{"compound": "rocksalt SnSe", "method": "revM06", "volume [Å³/atom]": 27.3, "measured": "volume 27.27 Å³/atom (diffraction)"}
{"compound": "CsK₂InBr₄", "space_group": "I4/mmm", "system": "at 4 GPa", "method": "PET-MAD-S 1.6+D3(BJ) (machine-learned potential)", "volume [Å³/atom]": 32.9}
{"compound": "SnZn5Te6", "space_group": "P3m1", "method": "SevenNet-l3i5 (machine-learned potential)", "volume [Å³/atom]": 31.6}
{"compound": "Hg₅Zn₂Te₇", "space_group": "R3̄m", "method": "PET-OMat-S (machine-learned potential)", "volume [Å³/atom]": 27.8}